formula; symmetry; case; theory; V/N [Å^3/atom]; measured
orthorhombic Cs3Ni2O5; Cmmm; -; r2SCAN; 25.0; -
tetragonal Sc3Ti3Al2Ge2; P4mm; -; PBE; 18.3; -
tetragonal Ag2MnHfSe4; I-42m; -; PBE; 27.2; -
MnCuAl2; I4/mmm; -; r2SCAN; 13.4; -
double perovskite Cs2NaScBr6; -; -; PBE; 35.8; -
hexagonal NaHF2; P63/mmc; -; optB86b-vdW; 14.1; NaHF2 (R-3m): volume = 11.98 Å³/atom (diffraction)
CdBrCl; P63mc; -; r2SCAN+rVV10; 26.7; -
trigonal NiMnMoO6; P312; -; r2SCAN+U; 10.3; -
tetragonal Co4P; P-421c; -; r2SCAN; 11.1; -
monoclinic Rb2YBiS4; P2/c; -; r2SCAN+rVV10; 27.7; -
orthorhombic SrCaCu2; Amm2; -; r2SCAN; 26.0; -
hexagonal Ti6PdSb; P63/mmc; -; r2SCAN; 17.1; -
SrV2O6; Cc; no spin; r2SCAN; 13.2; SrV2O6 (Pnma): volume = 12.49 Å³/atom (diffraction)
tetragonal Rb2CrSnCl6; I4/mmm; -; r2SCAN+U+rVV10; 28.7; -
tetragonal CdFe2Se4; I-4; -; r2SCAN; 25.7; -
rhombohedral Fe3Ir3Ga2; R-3m; -; r2SCAN; 13.3; -